Within PBE0-1/3, Ca₂Ga₂O₅ (calcium gallium oxide) [Ima2, orthorhombic] is found to have a theoretical maximum gap around the Fermi energy of 5.566 eV and a theoretical energy of the lowest unoccupied state relative to the highest occupied state of 5.566 eV.
SnSSe [R3m, rhombohedral] was studied in HSE06, where its theoretical maximum gap around the Fermi energy equals 1.354 eV and its theoretical energy of the lowest unoccupied state relative to the highest occupied state equals 1.354 eV. As measured, SnSSe (alloy, P-3m1) has a band gap of 1.59 eV (nanostructure, diffuse reflectance).
Within vdW-DF-cx, a Pd-for-Mg substitution in magnesium dicarbide [P4₂/mnm, tetragonal] (1 of 16 replaced) (remark: doubtful: the cell's symmetry or starting geometry may have kept it from a lower structure) is found to have a theoretical maximum gap around the Fermi energy of 1.979 eV and a theoretical energy of the lowest unoccupied state relative to the highest occupied state of 1.979 eV.
Within MN12-SX, CdZn₅SeTe₅ [P3m1, trigonal] is found to have a theoretical maximum gap around the Fermi energy of 1.805 eV and a theoretical energy of the lowest unoccupied state relative to the highest occupied state of 1.805 eV.
An O-for-S substitution in Cu₃NbS₂Te₂ [Cmm2, orthorhombic] (1 of 8 replaced) was studied in HSE06, where its theoretical maximum gap around the Fermi energy equals 1.796 eV and its theoretical energy of the lowest unoccupied state relative to the highest occupied state equals 1.796 eV.
Within DD-r2SCANH, a neutral Cu interstitial in NaO [P63/mmc] (32-atom cell) (remark: doubtful) is found to have a theoretical maximum gap around the Fermi energy of 3.704 eV.
Within HSE06, wolframite-type ScNbO4 [P2/c] is found to have a theoretical maximum gap around the Fermi energy of 5.141 eV and a theoretical energy of the lowest unoccupied state relative to the highest occupied state of 5.141 eV. Experiment gives it an optical gap of 4.8 eV (from a fit with excitons, not a Tauc plot, at room temperature, by diffuse reflectance, on a powder).
The neutral Cd vacancy (site 3 of 3) in ordered Cd₀.₇₅Zn₀.₂₅S [Cc, monoclinic] (32-atom supercell) was studied in HISS, where its theoretical maximum gap around the Fermi energy equals 1.290 eV, its theoretical energy of the lowest unoccupied state relative to the highest occupied state equals 0.353 eV, its total spin moment m_s of the cell equals 2 Bohr magnetons and its largest local spin magnetic moment μ_spin equals 0.530 Bohr magnetons.
Be2Si2PAs3 [C2] was studied in HSE06, where its theoretical maximum gap around the Fermi energy equals 1.625 eV and its theoretical energy of the lowest unoccupied state relative to the highest occupied state equals 1.625 eV.
Within WC, a Hf-for-Mg substitution in wurtzite magnesium telluride [P6₃mc, hexagonal] (1 of 18 replaced) is found to have a theoretical maximum gap around the Fermi energy of 2.408 eV and a theoretical energy of the lowest unoccupied state relative to the highest occupied state of 0.000 eV. When undoped MgTe (β, wurtzite, P63mc) is measured, the band gap is 3.49 eV (direct).
zinc metasilicate [Pnc2, orthorhombic] was studied in HSE06, where its theoretical maximum gap around the Fermi energy equals 4.755 eV and its theoretical energy of the lowest unoccupied state relative to the highest occupied state equals 4.755 eV.
Within HSE06, neutral antisite Sb on the Al sublattice in Ga₂Al₂P₃Sb [C2, monoclinic] (32-atom supercell) (remark: doubtful) is found to have a theoretical maximum gap around the Fermi energy of 0.517 eV.
A Cr-for-Ni substitution in spinel nickel orthogermanate (1 of 8 replaced) was studied in r²SCAN (remark: doubtful: the moment doesn't fit the electron count, so bands are partly filled on this k-mesh), where its theoretical maximum gap around the Fermi energy equals 2.042 eV and its theoretical energy of the lowest unoccupied state relative to the highest occupied state equals 0.000 eV.
A Mo-for-Ta substitution in KGeTaS₅ [P-1, triclinic] (1 of 6 replaced) was studied in DD-r2SCANH (remark: doubtful), where its theoretical maximum gap around the Fermi energy equals 1.338 eV.
Within AM05, Pb₆STe₅ [P-1, triclinic] is found to have a theoretical maximum gap around the Fermi energy of 0.694 eV and a theoretical energy of the lowest unoccupied state relative to the highest occupied state of 0.694 eV.
A Nb-for-Ge substitution in germanium disulphide [I-42d, tetragonal] (1 of 10 replaced) was studied in r2SCAN+rVV10, where its theoretical maximum gap around the Fermi energy equals 1.220 eV and its theoretical energy of the lowest unoccupied state relative to the highest occupied state equals 0.877 eV. In the lab, undoped GeS2 (phase not stated) shows a band gap of 3.4 eV.
A Ta-for-Zn substitution in wurtzite zinc monoselenide [P6₃mc, hexagonal] (doped with 12.5% tantalum) was studied in HSE06, where its theoretical maximum gap around the Fermi energy equals 1.202 eV, its total spin moment m_s of the cell equals 3 Bohr magnetons and its largest local spin magnetic moment μ_spin equals 1.571 Bohr magnetons. Experimentally, undoped ZnSe (wurtzite, P63mc) has a band gap of 2.8 eV (300 K, direct).
The neutral Tl vacancy in Fr₂TlTaO₄ (francium thallium tantalum oxide) [Imm2, orthorhombic] (32-atom supercell) was studied in LDA, where its theoretical maximum gap around the Fermi energy equals 2.549 eV and its theoretical energy of the lowest unoccupied state relative to the highest occupied state equals 0.268 eV.
ZrSnPt2S8 [P-3m1] was studied in N12-SX, where its theoretical maximum gap around the Fermi energy equals 1.357 eV and its theoretical energy of the lowest unoccupied state relative to the highest occupied state equals 1.357 eV.
Within r²SCAN, a neutral Pb vacancy (next to 4 Se and 2 Te) in Pb6SSe2Te3 [P1] (24-atom cell) is found to have a theoretical maximum gap around the Fermi energy of 0.872 eV and a theoretical energy of the lowest unoccupied state relative to the highest occupied state of 0.000 eV.
Within HSE06, Zr substituting for Ti in BaTiO3 [Amm2] (1 in 8) is found to have a theoretical maximum gap around the Fermi energy of 3.816 eV and a theoretical energy of the lowest unoccupied state relative to the highest occupied state of 3.816 eV. When undoped BaTiO3 (phase not stated) is measured, the band gap is 3.41 eV (polycrystal, thermal gap extrapolated to 0 K from high-temperature redox enthalpies, high-temperature equilibrium conductivity).
P substituting for Se (site 3 of 8) in HgZn7Se8 [Pm] (1 in 16) was studied in LDA, where its theoretical maximum gap around the Fermi energy equals 0.529 eV and its theoretical energy of the lowest unoccupied state relative to the highest occupied state equals 0.000 eV.
An Al-for-Zn substitution in Mg₄Zn₃O₇ (magnesium zinc oxide) [R3, rhombohedral] (1 of 6 replaced) was studied in HSE06, where its theoretical maximum gap around the Fermi energy equals 4.012 eV and its theoretical energy of the lowest unoccupied state relative to the highest occupied state equals 0.000 eV.
Within HSE06, a Zn-for-Li substitution in LiSr₂SiO₄F [P2₁/m, monoclinic] (1 of 4 replaced) is found to have a theoretical maximum gap around the Fermi energy of 3.507 eV, a theoretical energy of the lowest unoccupied state relative to the highest occupied state of 1.767 eV, a total spin moment m_s of the cell of 1 Bohr magnetons and a largest local spin magnetic moment μ_spin of 0.144 Bohr magnetons.